Simulation summary

compound	symmetry	case	measured	theory	remark	result
Y2Te5	P21/m	P substituting for Te (site 4 of 5), 1 in 20	-	PBE+D3(BJ)	-	lattice constant a 4.293 Å; lattice constant b 4.294 Å; lattice constant c 21.53 Å; mean distance from the doped site to its 5 nearest neighbours 3.080 Å; change in volume per atom -1.458 %
spinel CuRh2S4	Fd-3m	-	a = 9.72 Å (spinel), density 5.48 g/cm³ (cuprorhodisite)	DFT-PBE	-	lattice constant a 9.870 Å; density 5.494 g/cm³; mean distance to the nearest neighbour 2.322 Å; mean distance from Cu to its 4 nearest neighbours 2.300 Å
In3As2Sb	Cm, monoclinic	Cd substitutional on In (site 4 of 6), dopant: Cd, 8.33%	-	DFT-PBE	-	lattice constant a 23.41 Å; lattice constant b 4.436 Å; lattice constant c 7.787 Å; mean distance from the doped site to its 4 nearest neighbours 2.723 Å; change in volume per atom -0.481 %
Sc2InGaO6	R3	-	-	DFT-PBEsol	-	lattice constant a 5.264 Å; lattice constant c 14.17 Å
KIn4	I4/mmm	-	-	DFT-PBE	-	lattice constant a 4.949 Å; lattice constant c 12.95 Å
ordered ZnSe0.5Te0.5	P3m1, trigonal	Al substitutional on Zn (next to 1 Se and 3 Te), dopant: Al, 12.5%	-	DFT-r2SCAN	-	lattice constant a 4.200 Å; lattice constant c 6.848 Å; mean distance from the doped site to its 4 nearest neighbours 2.583 Å; change in volume per atom 2.003 %
Au4In7Sn	P-43m	Pb substituting for In (site 1 of 3), 1 in 14	-	DFT-PBE	-	lattice constant a 6.737 Å; mean distance from the doped site to its 4 nearest neighbours 2.980 Å; change in volume per atom 1.347 %
ordered Ba0.5Sr0.5TiO3	I4mm, tetragonal	-	-	DFT-PBE	-	lattice constant a 5.605 Å; lattice constant c 8.199 Å
orthorhombic PdGe	-	-	a = 5.8, b = 3.5 Å (powder, X-ray diffraction, on the paper's own axes)	DFT-PBEsol	-	lattice constant a 5.708 Å; lattice constant b 3.579 Å; lattice constant c 6.198 Å; density 9.394 g/cm³; mean distance to the nearest neighbour 2.483 Å; shortest distance between two atoms 2.483 Å
Y2CO	R-3m	N substituting for O, 1 in 7	-	DFT-PBEsol	-	lattice constant a 3.482 Å; lattice constant c 17.04 Å; mean distance from the doped site to its 6 nearest neighbours 2.448 Å; change in volume per atom 0.160 %
NaBi	P4/mmm	-	a = 3.46, c = 4.8 Å (L1_0), density 6.65 g/cm³ (X-ray)	DFT-PBEsol	-	lattice constant a 3.389 Å; lattice constant c 4.840 Å; density 6.929 g/cm³; mean distance to the nearest neighbour 3.389 Å; shortest distance between two atoms 3.389 Å
GeBiSbS4	R3m, rhombohedral	-	-	rev-vdW-DF2	-	lattice constant a 3.913 Å; lattice constant c 37.72 Å
ilmenite-type NiMnO3	-	-	a = 4.905 Å (ilmenite, 298 K)	DFT-PBE	not the ground state	lattice constant a 4.959 Å; lattice constant c 13.65 Å; density 5.537 g/cm³; mean distance to the nearest neighbour 1.936 Å; shortest distance between two atoms 1.918 Å
rock-salt ScN	-	Zr substitutional on Sc, on 1 of 16 sublattice sites	-	DFT-PBE	-	lattice constant a 4.515 Å; mean distance from the doped site to its 6 nearest neighbours 2.241 Å; change in volume per atom 0.266 %
NiZrGeSi	Pm, monoclinic	Sb substitutional on Si (4-fold site), dopant: Sb, 12.5%	-	DFT-PBEsol	-	lattice constant a 6.123 Å; lattice constant b 3.022 Å; lattice constant c 6.798 Å; mean distance from the doped site to its 4 nearest neighbours 2.555 Å; change in volume per atom 2.143 %
ordered In0.25Ga0.75Te	P3m1, trigonal	-	-	PBE+D3(BJ)	-	lattice constant a 4.125 Å; lattice constant c 16.89 Å
ordered AlAs0.5Sb0.5	R3m, rhombohedral	-	-	DFT-PBE	-	lattice constant a 4.227 Å; lattice constant c 20.74 Å; density 3.890 g/cm³; mean distance to the nearest neighbour 2.541 Å; shortest distance between two atoms 2.489 Å
ZrHf2CN2	Imm2, orthorhombic	-	-	DFT-PBE	-	lattice constant a 3.250 Å; lattice constant b 4.586 Å; lattice constant c 9.769 Å; density 11.14 g/cm³; mean distance to the nearest neighbour 2.273 Å; shortest distance between two atoms 2.259 Å
gamma-Ge3N4	-	C substitutional on N, dopant: C, 12.5%	-	DFT-PBE	-	lattice constant a 8.365 Å; mean distance from the doped site to its 4 nearest neighbours 2.005 Å; change in volume per atom 1.909 %
ordered MgS0.75Se0.125Te0.125	Cm, monoclinic	-	-	DFT-PBEsol	-	lattice constant a 27.51 Å; lattice constant b 4.100 Å; lattice constant c 7.082 Å; β of the conventional cell 104.9 °
Fe7Co4Ni3	P4/mmm	Zn substituting for Fe (site 3 of 4), 7.14% Zn	-	DFT-PBEsol	-	lattice constant a 2.851 Å; lattice constant c 19.00 Å; mean distance from the doped site to its 14 nearest neighbours 2.604 Å; change in volume per atom 0.298 %
ordered Cs3Cd0.5Zn0.5Br5	I-42m, tetragonal	-	-	DFT-PBE	-	lattice constant a 9.889 Å; lattice constant c 15.79 Å
paraelectric SbSI	Pnma	Ge substituting for Sb, 1 in 8	-	r²SCAN+D3(BJ)	-	lattice constant a 8.670 Å; lattice constant b 4.046 Å; lattice constant c 10.27 Å; mean distance from the doped site to its 3 nearest neighbours 2.369 Å; change in volume per atom -0.332 %
Zn3Hg3S5Se	P3m1, trigonal	-	-	DFT-PBEsol	-	lattice constant a 3.970 Å; lattice constant c 19.99 Å
ordered Mg0.2Cd0.8Se0.6Te0.4	Cm, monoclinic	Ga substitutional on Cd (site 4 of 4), on 1 of 12 sublattice sites	-	DFT-PBEsol	-	lattice constant a 14.54 Å; lattice constant b 4.443 Å; lattice constant c 10.73 Å; mean distance from the doped site to its 4 nearest neighbours 2.601 Å; change in volume per atom -0.282 %
yellow TlI	-	-	a = 4.582, b = 12.92, c = 5.251 Å (diffraction, on the paper's own axes)	r²SCAN+rVV10	-	lattice constant a 4.595 Å; lattice constant b 12.85 Å; lattice constant c 5.174 Å
Cd2Zn5O7	R3m	-	-	DFT-PBE	-	lattice constant a 3.343 Å; lattice constant c 58.54 Å
FeSrO2	P4/mmm, tetragonal	-	a = 3.991, c = 3.475 Å (295 K, synchrotron powder X-ray diffraction)	DFT-PBEsol	-	lattice constant a 3.850 Å; lattice constant c 3.474 Å
ordered Si0.5Sn0.5	P3m1, trigonal	-	-	DFT-PBE	-	lattice constant a 4.278 Å; lattice constant c 7.045 Å
tetragonal TiSrO3	-	-	a = 5.511, c = 7.796 Å (diffraction); TiSrO3 (Pm-3m): density 5118 kg/m³, or 5.118 g/cm³ (single crystal)	DFT-r2SCAN	-	lattice constant a 5.528 Å; lattice constant c 7.839 Å; density 5.087 g/cm³; mean distance to the nearest neighbour 2.103 Å; mean distance from Ti to its 6 nearest neighbours 1.959 Å
HgGeSb2	R3m, rhombohedral	-	-	DFT-PBEsol	-	lattice constant a 4.492 Å; lattice constant c 21.74 Å; density 6.774 g/cm³; mean distance to the nearest neighbour 2.687 Å; shortest distance between two atoms 2.628 Å
HfZrTaS6	Cm	-	-	PBE+D3(BJ)	-	lattice constant a 13.02 Å; lattice constant b 3.502 Å; lattice constant c 8.364 Å; density 5.804 g/cm³; mean distance to the nearest neighbour 2.496 Å; β of the conventional cell 105.3 °